With GGA-PBEsol, we obtain for SnGeSi<sub>4</sub> (Imm2, orthorhombic) (ε<sub>biax</sub> = -1.5% in the (001) plane) a lattice constant a of 3.932 Å, a lattice constant b of 3.938 Å, a lattice constant c of 17.19 Å, a density of 3.789 g/cm³, a mean distance to the nearest neighbour of 2.405 Å and a shortest distance from Sn to its first shell of neighbours of 2.535 Å.

With GGA-PBEsol, we obtain for Ir2PtPdSi4 (Pm) (-2.4% biaxial strain in the (001) plane) a lattice constant a of 5.292 Å, a lattice constant b of 3.439 Å, a lattice constant c of 6.161 Å, a density of 11.82 g/cm³, a mean distance to the nearest neighbour of 2.390 Å and a shortest distance from Pt to its first shell of neighbours of 2.387 Å.

Calculations on Na2CdSnSe4 (C2/m) (-2.25% biaxial strain in the (010) plane) with GGA-PBEsol yield a lattice constant a of 13.73 Å, a lattice constant b of 4.028 Å, a lattice constant c of 6.756 Å, a density of 5.350 g/cm³, a mean distance to the nearest neighbour of 2.747 Å and a shortest distance from Se to its first shell of neighbours of 2.640 Å.

Calculations on WMoCo<sub>6</sub> (P-6m2, hexagonal) (at a pressure of 10 GPa) with GGA-PBE yield a lattice constant a of 5.044 Å, a lattice constant c of 4.042 Å, a density of 11.81 g/cm³, a mean distance to the nearest neighbour of 2.466 Å, a shortest distance from W to its first shell of neighbours of 2.518 Å and a longest distance from W to its first shell of neighbours of 2.522 Å.

With r²SCAN, we obtain for ZrW<sub>2</sub>MoN<sub>4</sub> (P3m1, trigonal) (+2% strain applied along the [11-20] axis) a lattice constant a of 2.896 Å, a lattice constant c of 11.60 Å, a density of 11.88 g/cm³, a mean distance to the nearest neighbour of 2.184 Å, a shortest distance from W to its first shell of neighbours of 2.165 Å and a longest distance from W to its first shell of neighbours of 2.215 Å.

Calculations on Si<sub>2</sub>CGe (R3m, rhombohedral) with GGA-PBE yield a lattice constant a of 3.447 Å, a density of 3.806 g/cm³, a mean distance to the nearest neighbour of 2.044 Å, a shortest distance from Si to its first shell of neighbours of 1.914 Å and a longest distance from Si to its first shell of neighbours of 2.061 Å.

Calculations on Li6MgCl8 (Fm-3m) with LDA yield a lattice constant a of 9.966 Å, a density of 2.345 g/cm³ and a mean distance to the nearest neighbour of 2.472 Å.

With GGA-PBEsol, we obtain for Ag5CuSn2 (Pmm2) (-0.75% uniaxial strain along [100]) a lattice constant a of 4.677 Å, a lattice constant b of 5.833 Å, a lattice constant c of 5.116 Å, a density of 9.997 g/cm³, a mean distance to the nearest neighbour of 2.865 Å and a shortest distance from Ag to its first shell of neighbours of 2.839 Å.

With GGA-PBEsol, we obtain for WMoN<sub>2</sub> (P-3m1, trigonal) (ε<sub>biax</sub> = -1% in the (0001) plane) a lattice constant a of 2.803 Å, a lattice constant c of 5.733 Å, a density of 13.10 g/cm³, a mean distance to the nearest neighbour of 2.160 Å, a shortest distance from Mo to its first shell of neighbours of 2.165 Å and a longest distance from Mo to its first shell of neighbours of 2.165 Å.

Calculations on trigonal LN with GGA-PBEsol yield a lattice constant a of 5.133 Å, a lattice constant c of 13.81 Å, a density of 4.673 g/cm³, a mean distance to the nearest neighbour of 1.917 Å, a shortest distance from Nb to its first shell of neighbours of 1.884 Å and a longest distance from Nb to its first shell of neighbours of 2.111 Å. As measured, it has a = 5.151, c = 13.867 Å (powder XRD of ground crystal) and a density of 4.7 g/cm³ (point group 3m, single crystal).

With GGA-PBE, we obtain for KCo2Hg9 (P6/mmm) a lattice constant a of 9.090 Å, a lattice constant c of 4.222 Å, a density of 10.79 g/cm³, a mean distance to the nearest neighbour of 2.874 Å, a shortest distance from Co to its first shell of neighbours of 2.624 Å and a longest distance from Co to its first shell of neighbours of 2.917 Å.

Calculations on Lu2SiO5 (P21/c) (-0.75% biaxial strain in the (001) plane) with GGA-PBE yield a lattice constant a of 9.056 Å, a lattice constant b of 6.547 Å, a lattice constant c of 6.727 Å, a density of 7.735 g/cm³, a mean distance to the nearest neighbour of 1.843 Å and a shortest distance from Si to its first shell of neighbours of 1.627 Å. Experiment gives Lu2SiO5 (P21/c) a = 8.987, b = 6.706, c = 6.595 Å (X-ray diffraction, on the paper's own axes). Experiment gives unstrained Lu2SiO5 (C2/c) a density of 7.4 g/cm³ (Ce-activated scintillator).

With GGA-PBE, we obtain for SnSi<sub>7</sub> (P-43m, cubic) a lattice constant a of 5.612 Å, a density of 2.963 g/cm³, a mean distance to the nearest neighbour of 2.413 Å, a shortest distance from Sn to its first shell of neighbours of 2.546 Å and a longest distance from Sn to its first shell of neighbours of 2.546 Å.

Calculations on Sn5MgO6 (P4mm) (at 8 GPa) with r2SCAN+D3(BJ) yield a lattice constant a of 3.746 Å, a lattice constant c of 12.60 Å, a density of 6.704 g/cm³, a mean distance to the nearest neighbour of 2.122 Å, a shortest distance from Mg to its first shell of neighbours of 1.932 Å and a longest distance from Mg to its first shell of neighbours of 1.932 Å.

With GGA-PBE, we obtain for Co5AgCu2 (Pm) (+0.8% biaxial strain in the (100) plane) a lattice constant a of 5.115 Å, a lattice constant b of 4.184 Å, a lattice constant c of 5.242 Å, a density of 9.032 g/cm³, a mean distance to the nearest neighbour of 2.490 Å and a shortest distance from Ag to its first shell of neighbours of 2.554 Å.

With GGA-PBEsol, we obtain for NbSi<sub>4</sub>C<sub>3</sub>Ge<sub>2</sub> (P3m1, trigonal) (at a pressure of 3 GPa) a lattice constant a of 3.005 Å, a lattice constant c of 17.10 Å, a density of 4.800 g/cm³, a mean distance to the nearest neighbour of 2.064 Å, a shortest distance from C to its first shell of neighbours of 1.833 Å and a longest distance from C to its first shell of neighbours of 1.915 Å.

Calculations on TiSiN<sub>2</sub>O (Cc, monoclinic) (+0.5% strain applied along the [001] axis) with GGA-PBEsol yield a lattice constant a of 9.534 Å, a lattice constant b of 5.794 Å, a lattice constant c of 5.111 Å, a density of 2.822 g/cm³, a mean distance to the nearest neighbour of 1.710 Å and a shortest distance from Ti to its first shell of neighbours of 1.809 Å.

With GGA-PBE, we obtain for CdZnSeTe (P3m1, trigonal) a lattice constant a of 4.362 Å, a lattice constant c of 7.149 Å, a density of 5.419 g/cm³ and a mean distance to the nearest neighbour of 2.582 Å.

With r²SCAN, we obtain for B<sub>6</sub>N<sub>5</sub>P (Cm, monoclinic) (ε<sub>biax</sub> = -2% in the (010) plane) a lattice constant a of 9.791 Å, a lattice constant b of 2.670 Å, a lattice constant c of 6.292 Å, a density of 3.487 g/cm³, a mean distance to the nearest neighbour of 1.578 Å and a shortest distance from P to its first shell of neighbours of 1.775 Å.

Calculations on Ta3NbC4 (R-3m) (-1.5% biaxial strain in the (0001) plane) with LDA yield a lattice constant a of 3.082 Å, a lattice constant c of 31.05 Å, a density of 13.34 g/cm³, a mean distance to the nearest neighbour of 2.196 Å, a shortest distance from Ta to its first shell of neighbours of 2.190 Å and a longest distance from Ta to its first shell of neighbours of 2.201 Å.

With GGA-PBE, we obtain for TiGeSi (F222) (-2% uniaxial strain along [001]) a lattice constant a of 4.966 Å, a lattice constant b of 8.485 Å, a lattice constant c of 8.526 Å, a density of 5.494 g/cm³, a mean distance to the nearest neighbour of 2.565 Å and a shortest distance from Ti to its first shell of neighbours of 2.564 Å.

Calculations on CdSiN<sub>2</sub> (R3m, rhombohedral) (ε<sub>biax</sub> = +0.5% in the (0001) plane) with GGA-PBEsol yield a lattice constant a of 3.148 Å, a lattice constant c of 17.08 Å, a density of 5.724 g/cm³, a mean distance to the nearest neighbour of 1.835 Å, a shortest distance from Si to its first shell of neighbours of 1.633 Å and a longest distance from Si to its first shell of neighbours of 1.633 Å.

With LDA, we obtain for RhCu<sub>2</sub>Al<sub>6</sub> (I4/mmm, tetragonal) (at a pressure of 3 GPa) a lattice constant a of 4.008 Å, a lattice constant c of 17.07 Å, a density of 4.744 g/cm³, a mean distance to the nearest neighbour of 2.452 Å and a mean distance from the Rh site to its 8 nearest neighbours of 2.476 Å.

Calculations on AuCuSn2 (P-3m1) with GGA-PBEsol yield a lattice constant a of 4.231 Å, a lattice constant c of 5.234 Å, a density of 10.19 g/cm³, a mean distance to the nearest neighbour of 2.668 Å, a shortest distance from Cu to its first shell of neighbours of 2.617 Å and a longest distance from Cu to its first shell of neighbours of 2.720 Å. When it is measured, a = 4.26, c = 5.269 Å (single crystal, X-ray diffraction).